Mg$_3$MoO$_6$ (R3, no. 146) by G0W0 from r2SCAN => onset energy of fast electron-initiated impact ionization (G0W0) 9.92 eV, theoretical G0W0 band gap used for the impact ionization rates 4.69 eV, G0W0 electron lifetime at 15 eV above the CBM 1.93 fs
Y4TeSe3 (P63/mmc) by r2SCAN => modulus of rigidity 36 GPa, Young's modulus 93 GPa
CuPt$_2$Se$_4$ (P2/m, no. 10), temperature: 300, mass of: Cu, mass: 200.0 by Boltzmann equation in r2SCAN+rVV10, with Cu's mass set to 200 (remark: without scattering by electrons) => r2SCAN lattice thermal conductivity κ$_{lat}$ in the b direction at 300 K from the Boltzmann transport equation with one element's mass altered 5.45 W/(m·K), lattice thermal conductivity along the c axis at 300 K (BTE, r2SCAN, one element's mass modified) 4.52 W/(m·K)
Li$_3$TiIn$_4$ (P4/mmm, no. 123) by r2SCAN => ΔE$_f$ -0.31 eV per atom
BaAu$_2$SnS$_4$ (C222$_1$, no. 20) by HSE06 => theoretical E$_{gap}$ 1.48 eV
MgHgSn$_2$P$_4$ (I$\bar{4}$, no. 82) by HSE06 => theoretical E$_{gap}$ 1.35 eV
m-hafnium dioxide by HSE06 => ΔE$_f$ -3.64 eV per atom; vs experimental value: formation enthalpy = -1145 kJ/mol (298 K, Barin thermochemical tables)
BaSr$_2$UN$_4$ (Fmm2, no. 42) by r2SCAN => r2SCAN Boltzmann-transport lattice thermal conductivity κ$_l$ along the best-conducting direction at 300 K 5.66 W/(m·K)